DFT results

Within DFT (PBEsol), YAgO2 (space group P63/mmc) (at 12 GPa) is found to have a static relative permittivity of 9.9.

Within r2SCAN meta-GGA, ZnCd2Mg3S6 (space group P-4m2) is found to have a wavenumber of the lowest-lying optical phonon at the Brillouin zone centre (negative if imaginary) of 43.27 cm-1, a Tr(κL)/3 at 300 K of 9.128 W m-1 K-1, a lattice thermal conductivity κ⊥ (normal to c) at 300 K of 10.86 W m-1 K-1, a c-axis κ_lat at 300 K of 5.673 W m-1 K-1 and an average lattice thermal conductivity of the isotopically pure crystal at 300 K of 9.449 W m-1 K-1.

Sc2GeSb (space group R-3m) (on the lattice of Sc2SnSb) was studied in DFT (PBEsol), where its wavenumber of the lowest-lying optical phonon at the Brillouin zone centre (negative if imaginary) equals 101.8 cm-1.

Within r2SCAN+rVV10, WHfSe2Te2 (space group P-6m2) (remark: without LO-TO splitting) is found to have a maximum zone-center phonon frequency (no LO-TO splitting) of 279 cm-1.

Within HSE06 hybrid DFT, AlInLi2Se2S2 (space group C2) is found to have a calculated band-gap energy of 2.93 eV.

Within PET-OMAD-S (machine-learned potential), AlGaCu2O4 (space group Pmma) (remark: without LO-TO splitting) is found to have a maximum zone-center phonon frequency (no LO-TO splitting) of 766 cm-1.

SnAgSc (space group F-43m) was studied in DFT (PBEsol), where its unit cell dimension a equals 6.425 Å, its ρ equals 6.800 g cm⁻³ and its average distance from each atom to its closest neighbor equals 2.782 Å.

PtRu (space group P4/mmm) ([100], [001] shear strain component = +3.6%) was studied in DFT-LDA (remark: without LO-TO splitting), where its maximum zone-center phonon frequency (no LO-TO splitting) equals 225 cm-1.

Within r2SCAN meta-GGA, sodium hydrogen selenide (space group R3m) is found to have a calculated min. direct gap of 3.197 eV.

Within MACE-MPA-0 (machine-learned potential), V6PbBa2O18 (space group C222) is found to have a mean atomic volume of 16.3 Å³/atom.

Within DFT (PBEsol), α-GeTe (space group R3m) (-2.4% biaxial strain in the (10-10) plane, other dimensions held) is found to have an E_strained − E_unstrained of 11.78 meV/atom and a mean in-plane normal stress in the tension-positive convention of -3.134 GPa.

Within PET-OMAD-S+D3(BJ) (machine-learned potential), YLiC (space group F-43m) is found to have a bulk elastic modulus of 91 GPa.

In the lab, ZrN (Fm-3m) shows a volume of 11.99 Å³/atom (diffraction). zirconium mononitride (space group P63/mmc) was studied in WC, where its mean atomic volume equals 11.9 Å³/atom.

SnInZn6 (space group P-6m2) was studied in DFT (PBEsol), where its mean atomic volume equals 17.4 Å³/atom.

Within DFT (PBEsol), NbTa2C3 (space group Immm) is found to have an electronic DOS in a window of about ±0.2 eV centered on the Fermi energy of 0.313 states/eV per atom, a shear modulus (VRH average) of 224.0 GPa, a Hill Young's modulus EH of 549.9 GPa, a directionally averaged bare plasma frequency of 7.409 eV, a direction-averaged ρλ of 7.936 10⁻¹⁶ Ω m² and a Poisson's ratio νH in the Hill approximation of 0.228.

Within DFT (PBEsol), Mg2Hg5Te7 (space group R3m) (remark: without LO-TO splitting) is found to have a maximum zone-center phonon frequency (no LO-TO splitting) of 263 cm-1.